Calculated properties

DFT-PBE run on spinel cadmium indium oxide (#227) finished: GH = 44.32 GPa, Hill-averaged Young's modulus = 119.1 GPa, elastic stiffness constant C11 = 165.2 GPa, elastic stiffness constant C12 = 107.1 GPa, elastic stiffness constant C44 = 58.84 GPa, Poisson's ratio νH in the Hill approximation = 0.343
WC run on PdAu₂ (#139), (001) surface plane, 12.1 Å thin film (remark: doubtful: the k-mesh, or the interpolation on it, may be too coarse) finished: electronic density of states near the Fermi level (within about 0.2 eV) = 0.420 states/eV per atom
MS2 run on TiSiC₂ (#156), (11-20) surface plane, 9.7 Å thin film finished: computed Eg^dir = 1.156 eV
DFT-PBE run on ScGaAl₂N₄ (#99), (110) surface plane, 4.3 Å thin film finished: mean nearest-neighbour (NN) spacing = 2.024 Å, height difference between the highest and lowest nuclei in the film = 2.270 Å, minimum nearest-neighbour distance = 1.956 Å
DFT-HSE06 run on tetragonal lanthanum orthovanadate (#141) finished: computed band gap Eg = 4.51 eV [experimental value: LaVO4 (monoclinic monazite, P21/c): band gap 3.4 eV (powder, 300 K, diffuse reflectance)]
WC run on TiTaC₂ (#166), S_C, 25% S doping finished: electronic density of states near the Fermi level (within about 0.4 eV) = 0.556 states/eV per atom
DFT-PBE run on zinc tin trioxide (#12), (100) surface plane, 12.6 Å thin film finished: EA = 5.58 eV
PBE+D4 run on wurtzite AlN (P63mc), (10-10) surface, 5.4 Å film finished: EA = 3.01 eV [experimental value: AlN (P63mc): electron affinity 1.9 eV]
revPBE run on CoPdNi (#156), (11-20) surface plane, 3.9 Å thin film (remark: doubtful: it includes the strain energy of another functional's geometry) finished: surface energy γ = 1.92 J/m^2
rVV10 run on W₂MoS₆ (#8), neutral Hᵢ, supercell size: 36 atoms, reference: pure elements finished: formation energy E_f = 1.77 eV
r2SCAN+D3(BJ) run on Sn2GeSSe5 (Cm), sheet, 2 layers (remark: doubtful) finished: EA = 5.56 eV
DFT-PBEsol run on antifluorite dimagnesium silicide finished: computed HOMO-LUMO energy gap ΔEHL = 0.103 eV, computed largest energy gap near the Fermi level = 0.239 eV [experimental value: band gap 0.71 eV (polycrystal)]
HSE06@PBE run on Pb₂SO, free-standing 2D crystal finished: computed band gap Eg = 2.17 eV
DFT-PBE run on Ga₃AlN₄ (#8), (010) surface plane, 7.9 Å thin film finished: computed Eg^dir = 2.088 eV [experimental value: Ga3AlN4 (alloy, P63mc): band gap 3.95 eV (film, 106 nm, 300 K, spectroscopic ellipsometry)]
PBE+D3 run on Cs₂GeCS (#187) finished: electronic density of states near the Fermi level (within about 0.4 eV) = 0.502 states/eV per atom
DFT-PBEsol run on CdSnSi₂O₇ (#5) finished: effective mass of electrons = 0.36 m_e
r2SCAN+D3(BJ) run on Bi₃Se₄ (#166), neutral Va_Se (6-fold site), in the bismuth-rich limit, using a cell of 28 atoms finished: formation energy E_f = -0.50 eV
PET-OMat-S (machine-learned potential) run on MgCu₂ (#227), Ni_Cu, 1 of 16 replaced finished: ΔE_sub = -0.09 eV
DFT-PBEsol run on GaAlPAs (#156), neutral Asᵢ, supercell size: 36 atoms, reference: pure elements (remark: doubtful) finished: formation energy E_f = 2.77 eV
DFT-PBE run on GaAl₂NP₂ (#119) finished: formation energy per atom = -0.59 eV per atom
DFT (LDA) run on In2GaAs3 (P3m1), (11-20) surface, 8.5 Å film finished: EA = 4.19 eV
PBE+rVV10L run on BiSbS₃ (#12), free-standing 2D crystal, 1L finished: valence band maximum below the vacuum level = 6.16 eV
DFT (LDA) run on 3R-molybdenum(IV) selenide, free-standing 2D crystal, 3-layer stack (remark: doubtful) finished: EA = 4.24 eV
DFT-PBE run on B20 nickel monosilicide (#198), (001) surface plane, 4.5 Å thin film finished: electronic density of states near the Fermi level (within about 0.2 eV) = 0.407 states/eV per atom